Within PET-OMat-S (machine-learned potential), Ta4V2FeRu (space group P4/mmm) (1 + 1 superlattice) is found to have an incompressibility of 208 GPa.
Ti2CoAl2 (space group I4mm) was studied in EAM (force field), where its incompressibility equals 90 GPa.
Within PET-OMAD-S (machine-learned potential), CdHgAs4 (space group F222) is found to have an incompressibility of 40 GPa.
Within SevenNet-l3i5 (machine-learned potential), Na2NiCuAs2 (space group P-6m2) is found to have an incompressibility of 45 GPa.
Within SevenNet-l3i5 (machine-learned potential), CoIr2PdSi2Ge2 (space group Pm) (1/1 superlattice) is found to have an incompressibility of 153 GPa.
Sc4Hf2TlIn (space group P4/mmm) (1/1 superlattice) was studied in PET-OMat-S (machine-learned potential), where its incompressibility equals 69 GPa.
Y2ScGaC (space group P4/mmm) was studied in PET-OMAD-S (machine-learned potential), where its incompressibility equals 85 GPa.
As measured, CuInS2 (I-42d) has a bulk modulus of 75 GPa. Within DFT (LDA), CuAu-ordered CuInS2 (space group P-4m2) is found to have an incompressibility of 83 GPa.